Computed values

Task: estimate the r2SCAN+rVV10 result for HgCdZn (space group I4mm).
Answer: plasma frequency ωp along a 8.21 eV, plasma energy along the b direction 8.21 eV, c-axis plasma frequency 7.32 eV and plasma frequency maximized over polarization directions 8.21 eV

Q: What does Boltzmann equation in the hybrid HSE06 give for Tl2PbVO4 (space group P21/m) (temperature: 300)?
A: The HSE06 mean relative line width of the phonon modes at room temperature from the Peierls-Boltzmann equation is 7.67 % and the off-diagonal share of the lattice thermal conductivity at room temperature in an HSE06 BTE calculation is 31.08 %.

Q: What does r2SCAN0 give for Rb4Re2O9 (space group C2/c)?
A: The mean atomic volume is 18.5 A^3/atom.

Q: What does derived from AMSET without the carriers' screening of phonons (r2SCAN's bands fitted to HSE06's, with spin-orbit coupling), and from the phonons' Boltzmann equation (r2SCAN) give for TaCu3Po4 (space group Fmm2)?
A: The n-type zT_max at 900 K with κ_lat extrapolated from 300 K is 2.68.

Q: What does r²SCAN give for Cu2MgSnS4 (space group I-42m)?
A: The modulus of elasticity in shear is 26 GPa and the tensile modulus is 71 GPa.

Q: What does r2SCAN+rVV10 give for the (010) surface plane of NaPrSnSe3 (space group Imm2) (remark: 4f levels left out)?
A: The IP is 4.68 eV.

Q: What does HSE06 give for Ga2AlP3 (space group Pmma)?
A: The calculated bandgap is 1.14 eV.

Q: What does DD-r2SCANH with spin-orbit coupling give for Li3Zr3Rh3Sn2Si (space group Imm2)?
A: The bandgap difference (lowest direct − fundamental, DD-r2SCANH) is 0.03 eV.

Task: estimate the HSE06 result for calcium orthovanadate (space group P21/c).
Answer: ΔEf -2.85 eV atom⁻¹
As measured, Ca3V2O8 (R3c) has a formation enthalpy of -3777.9 kJ/mol (298 K).

Task: estimate the r2SCAN+rVV10 result for the (10-13) surface plane of NbOF (space group P63mc) (remark: may be polar).
Answer: surface energy 1.43 J/m^2

Task: estimate the HSE06 result for ruthenium tetraboride (space group P42/nmc).
Answer: calculated bandgap 2.38 eV

Task: estimate the r2SCAN+rVV10 result for Ca3LaY2Se2S3I2 (space group R3m).
Answer: mean atomic volume 26.7 A^3/atom

Task: estimate the r2SCAN+rVV10 result for KMn2HTe2 (space group Pmmn).
Answer: spin-phonon frequency shift Δω at Γ 26 cm-1 and minimum zone-centre optical phonon frequency over the two magnetic orderings 38 cm-1

Q: What does HSE06 give for Ag2MgGeS4 (space group I-4)?
A: The HSE06 maximum zone-center phonon frequency without the non-analytical term correction is 383 cm-1, the HSE06 integrated intensity of the strongest infrared band is 659 km/mol per formula unit, the total IR intensity per unit volume (HSE06) is 12.29 km/mol per Å³ and the strongest IR line intensity normalized to the sum of all IR intensities, calculated with HSE06 is 30 %.

Task: estimate the r2SCAN+rVV10 result for As2Te3 (space group Pnn2).
Answer: K0 19 GPa
In the lab, As2Te3 (C2/m) shows a bulk modulus of 24 GPa (powder, high-pressure X-ray diffraction).

Q: What does HSE06 give for Cu2ZnBSe3Cl (space group Pmn21)?
A: The calculated bandgap is 1.61 eV.

Q: What does r²SCAN give for Cs2NaIrF6 (space group Fm-3m)?
A: The modulus of elasticity in shear is 22 GPa and the tensile modulus is 56 GPa.

Q: What does Meep, on r2SCAN with the gap of HSE06 give for Y2AlTeSeBr5 (space group C2)?
A: The extinction ratio of the wire-grid polariser at a wavelength of 193 nm is 41.0 dB and the transmission of the wire grid at 193 nm is 29 %.

Task: estimate the r2SCAN+rVV10 result for TlGaO2 (space group R32).
Answer: mean atomic volume 15.3 A^3/atom

Q: What does r2SCAN+rVV10 give for TlGeAs (space group P-3m1)?
A: The ΔEf is 0.02 eV atom⁻¹.

Q: What does r²SCAN give for Ni2Ge (space group Pnma)?
A: The mass per unit volume is 9.10 g/cm^3, the E_compound − E_competing phases is 3 meV per atom, the E_coh is 4.65 eV atom⁻¹ and the N(EF) is 0.51 per eV per atom.

Q: What does r²SCAN give for the (1-13) surface plane of YBi5Ti3MoO18 (space group P1)?
A: The surface energy is 0.84 J/m^2.

Q: What does r2SCAN+rVV10 give for Cs3InAs2 (space group P21/c)?
A: The mass per unit volume is 4.48 g/cm^3, the E_compound − E_competing phases is 23 meV per atom and the E_coh is 2.46 eV atom⁻¹.

Q: What does Meep, on r2SCAN+rVV10 with the gap of HSE06 give for V3SbO10 (space group Pc)?
A: The extinction ratio of the wire-grid polariser at a wavelength of 248 nm is 32.2 dB and the transmission of the wire grid at 248 nm is 45 %.